Within PBEsol, K₅AgSe₃ (space group P6̄2m) ((0001) in-plane biaxial strain of -1.5%) is found to have a lattice constant a of 8.677 Å, a lattice parameter c of 4.781 Å, a density of 2.878 g/cc, a mean NN distance of 2.936 Å, a distance from silver to the closest atom in its first coordination shell of 2.568 Å and a largest Ag–ligand distance in the first coordination shell of 2.568 Å.
Within PBE, Ti₃NbN₄ (space group P4/mmm) (under uniaxial strain of -1.2% in the [110] direction) is found to have a lattice constant a of 3.026 Å, a lattice parameter c of 8.610 Å, a density of 6.163 g/cc, a mean NN distance of 2.113 Å, a distance from nitrogen to the closest atom in its first coordination shell of 2.109 Å and a largest N–ligand distance in the first coordination shell of 2.196 Å.
Within r2SCAN, TiMo2SnS8 (space group C2/m) (+0.8% biaxial strain in the (001) plane) is found to have a lattice constant a of 11.89 Å, a unit-cell edge length b of 6.699 Å, a lattice parameter c of 7.398 Å, a density of 4.089 g/cc, a mean NN distance of 2.434 Å and a distance from sulfur to the closest atom in its first coordination shell of 2.408 Å.
ordered Mg₀.₂₅Cd₀.₂₅Zn₀.₅S (space group Amm2) ((010) in-plane biaxial strain of +3.6%) was studied in r2SCAN, where its lattice constant a equals 4.066 Å, its unit-cell edge length b equals 7.640 Å, its lattice parameter c equals 11.67 Å, its density equals 3.626 g/cc, its mean NN distance equals 2.411 Å and its distance from cadmium to the closest atom in its first coordination shell equals 2.547 Å.
Within PBE, CaOsO₃ (space group I4/mcm) (under uniaxial strain of +0.75% in the [110] direction) is found to have a lattice constant a of 5.627 Å, a lattice parameter c of 7.637 Å, a density of 7.644 g/cc, a mean NN distance of 2.067 Å, a distance from calcium to the closest atom in its first coordination shell of 2.376 Å and a largest Ca–ligand distance in the first coordination shell of 2.377 Å.
ScTaV₂Re₂ (space group Imm2) was studied in PBEsol, where its lattice constant a equals 5.086 Å, its unit-cell edge length b equals 5.149 Å, its lattice parameter c equals 7.206 Å, its density equals 12.32 g/cc, its mean NN distance equals 2.690 Å and its distance from rhenium to the closest atom in its first coordination shell equals 2.552 Å.
Within PBEsol, Pt3NiGe2Si2 (space group Pm) is found to have a lattice constant a of 5.575 Å, a unit-cell edge length b of 3.570 Å, a lattice parameter c of 5.942 Å, a density of 11.87 g/cc, a mean NN distance of 2.411 Å and a conventional unit-cell parameter β of 90.37 degrees.
Within PBEsol, Cu2Se (space group Pn-3m) is found to have a lattice constant a of 5.148 Å, a density of 5.015 g/cc, a mean NN distance of 2.229 Å, a distance from selenium to the closest atom in its first coordination shell of 2.229 Å and a largest Se–ligand distance in the first coordination shell of 2.229 Å. In experiments on Cu2Se (cubic C1, Fm-3m), the density is 6.84 g/cm³.
GeSiCSn (space group Pmm2) (under an applied pressure of 8 GPa) was studied in PBE, where its lattice constant a equals 3.187 Å, its unit-cell edge length b equals 3.921 Å, its lattice parameter c equals 5.459 Å, its density equals 5.633 g/cc, its mean NN distance equals 2.083 Å and its distance from germanium to the closest atom in its first coordination shell equals 2.354 Å.
Within PBE, Au₉Ag₂CuIn₃ (space group P3m1) is found to have a lattice constant a of 4.597 Å, a lattice parameter c of 16.97 Å, a density of 12.82 g/cc, a mean NN distance of 2.735 Å, a distance from gold to the closest atom in its first coordination shell of 2.590 Å and a largest Au–ligand distance in the first coordination shell of 3.407 Å.
Within PBEsol, Hf₂Mo₂CN₃ (space group P6̄m2) is found to have a lattice constant a of 2.973 Å, a lattice parameter c of 11.36 Å, a density of 11.51 g/cc, a mean NN distance of 2.221 Å, a distance from hafnium to the closest atom in its first coordination shell of 2.242 Å and a largest Hf–ligand distance in the first coordination shell of 2.250 Å.
Within PBE, GaAlSb2 (space group Pmc21) is found to have a lattice constant a of 4.397 Å, a unit-cell edge length b of 7.579 Å, a lattice parameter c of 7.226 Å, a density of 4.692 g/cc, a mean NN distance of 2.689 Å and a distance from aluminum to the closest atom in its first coordination shell of 2.692 Å.
Within LDA, PdAu₂In₂Sb (space group P4̄m2) is found to have a lattice constant a of 4.482 Å, a lattice parameter c of 6.459 Å, a density of 10.90 g/cc and a mean NN distance of 2.757 Å.
Within PBEsol, an ultrathin sheet of CdSnS₃ is found to have a lattice constant a of 3.791 Å, a mean NN distance of 2.544 Å, a thickness d from the bottommost to the topmost atom of 6.174 Å, a distance from tin to the closest atom in its first coordination shell of 2.601 Å and a largest Sn–ligand distance in the first coordination shell of 2.660 Å.
CrVO4-type iron(III) vanadate was studied in r2SCAN (remark: not the ground state), where its lattice constant a equals 5.627 Å, its unit-cell edge length b equals 8.252 Å, its lattice parameter c equals 6.126 Å, its density equals 3.988 g/cc, its mean NN distance equals 1.755 Å and its distance from vanadium to the closest atom in its first coordination shell equals 1.669 Å. When it is measured, a = 5.628, b = 8.272, c = 6.112 Å (diffraction, on the paper's own axes). When FeVO4 (P-1) is measured, the density is 3.6 g/cm³.
Within PBEsol, ordered Sn₀.₂₅Ge₀.₂₅Si₀.₅O₂ (space group Imm2) ((001) in-plane biaxial strain of +1%) is found to have a lattice constant a of 6.225 Å, a unit-cell edge length b of 6.378 Å, a lattice parameter c of 5.726 Å, a density of 5.486 g/cc, a mean NN distance of 1.807 Å and a distance from oxygen to the closest atom in its first coordination shell of 1.755 Å.
niccolite (nickel monoarsenide) was studied in PBE, where its lattice constant a equals 3.650 Å, its lattice parameter c equals 5.042 Å, its density equals 7.628 g/cc, its mean NN distance equals 2.456 Å, its distance from arsenic to the closest atom in its first coordination shell equals 2.456 Å and its largest As–ligand distance in the first coordination shell equals 2.456 Å. Experimentally, NiAs (P63/mmc) has a = 3.62, c = 5.04 Å (NiAs type) and a density of 7.7 g/cm³ (nickeline).
Li₂Fe₃TeO₈ (space group P6₃mc) ((0001) in-plane biaxial strain of +1.5%) was studied in PBE, where its lattice constant a equals 6.045 Å, its lattice parameter c equals 9.786 Å, its density equals 4.687 g/cc, its mean NN distance equals 1.975 Å, its distance from oxygen to the closest atom in its first coordination shell equals 1.845 Å and its largest O–ligand distance in the first coordination shell equals 2.144 Å.
Fe₂PtNi (space group Cmmm) was studied in PBEsol, where its lattice constant a equals 5.125 Å, its unit-cell edge length b equals 7.309 Å, its lattice parameter c equals 2.608 Å, its density equals 12.43 g/cc, its mean NN distance equals 2.562 Å and its distance from iron to the closest atom in its first coordination shell equals 2.562 Å.
Within PBEsol, KBaZrNbO6 (space group F-43m) is found to have a lattice constant a of 8.182 Å, a density of 5.537 g/cc, a mean NN distance of 2.184 Å, a distance from barium to the closest atom in its first coordination shell of 2.893 Å and a largest Ba–ligand distance in the first coordination shell of 2.893 Å.
PbSn₂O₃ (space group P2₁/m) was studied in PBEsol, where its lattice constant a equals 6.216 Å, its unit-cell edge length b equals 3.907 Å, its lattice parameter c equals 9.038 Å, its density equals 7.492 g/cc, its mean NN distance equals 2.199 Å and its conventional unit-cell parameter β equals 95.78 degrees.
Within PBE+U, Gd₂FeIn₈ (space group P4/mmm) is found to have a lattice constant a of 4.629 Å and a lattice parameter c of 12.36 Å.
Within PBEsol, ordered Ga₀.₇₅Al₀.₂₅N (space group Pm) is found to have a lattice constant a of 5.143 Å, a unit-cell edge length b of 3.165 Å, a lattice parameter c of 5.479 Å, a density of 5.440 g/cc, a mean NN distance of 1.919 Å and a conventional unit-cell parameter β of 90.04 degrees.
Within r2SCAN, ordered Hf₀.₂₅Zr₀.₅Ti₀.₂₅N (space group C2/m) (under uniaxial strain of -1% in the [001] direction) is found to have a lattice constant a of 10.57 Å, a unit-cell edge length b of 3.181 Å, a lattice parameter c of 5.448 Å, a density of 8.546 g/cc, a mean NN distance of 2.210 Å and a distance from hafnium to the closest atom in its first coordination shell of 2.202 Å.
Within LDA, a sheet of NiSBr (+3% uniaxial strain along a shortest lattice vector) is found to have a lattice constant a of 3.407 Å, a unit-cell edge length b of 4.499 Å, a mean NN distance of 2.278 Å, a thickness d from the bottommost to the topmost atom of 5.213 Å, a distance from sulfur to the closest atom in its first coordination shell of 2.229 Å and a largest S–ligand distance in the first coordination shell of 2.297 Å.
SnWO5 (space group Cc) (-1% uniaxial strain along [010]) was studied in r2SCAN, where its lattice constant a equals 13.06 Å, its unit-cell edge length b equals 4.800 Å, its lattice parameter c equals 5.547 Å, its density equals 7.574 g/cc, its mean NN distance equals 1.874 Å and its distance from tin to the closest atom in its first coordination shell equals 1.942 Å.
Ti₂P₂As₃I₃ (space group Cm) was studied in PBE+D3(BJ), where its lattice constant a equals 6.901 Å, its unit-cell edge length b equals 11.10 Å, its lattice parameter c equals 6.642 Å, its density equals 5.215 g/cc, its mean NN distance equals 2.443 Å and its conventional unit-cell parameter β equals 107.3 degrees.
Within PBE, wurtzite zinc(II) oxide (under uniaxial strain of +1.2% in the [0001] direction) is found to have a lattice constant a of 3.275 Å, a lattice parameter c of 5.369 Å, a density of 5.420 g/cc, a mean NN distance of 2.006 Å, a distance from oxygen to the closest atom in its first coordination shell of 2.006 Å and a largest O–ligand distance in the first coordination shell of 2.016 Å. Experimentally, unstrained ZnO (hexagonal (6mm), P63mc) has a density of 5.68 g/cm³ (single crystal). Experimentally, unstrained ZnO (wurtzite, P63mc) has a = 3.249, c = 5.205 Å (synthetic).
Sr2Ni2Cd (space group C2/c) was studied in PBE, where its lattice constant a equals 10.16 Å, its unit-cell edge length b equals 5.939 Å, its lattice parameter c equals 8.140 Å and its conventional unit-cell parameter β equals 103.3 degrees.
Within PBEsol, KCrAs₂O₇ (space group C2) is found to have a lattice constant a of 7.521 Å, a unit-cell edge length b of 8.383 Å, a lattice parameter c of 6.521 Å, a density of 3.008 g/cc, a mean NN distance of 1.818 Å and a conventional unit-cell parameter β of 108.6 degrees.
Within PBEsol, Co₃Ni₂Si₁₀ (space group C2/m) (under uniaxial strain of +2% in the [001] direction) is found to have a lattice constant a of 6.516 Å, a unit-cell edge length b of 3.741 Å, a lattice parameter c of 15.85 Å, a density of 4.998 g/cc, a mean NN distance of 2.297 Å and a distance from silicon to the closest atom in its first coordination shell of 2.284 Å.
ZrGeSi2O8 (space group P3) (at 8 GPa) was studied in r2SCAN, where its lattice constant a equals 4.854 Å, its lattice parameter c equals 9.202 Å, its density equals 3.078 g/cc, its mean NN distance equals 1.636 Å, its distance from zirconium to the closest atom in its first coordination shell equals 1.930 Å and its largest Zr–ligand distance in the first coordination shell equals 1.938 Å.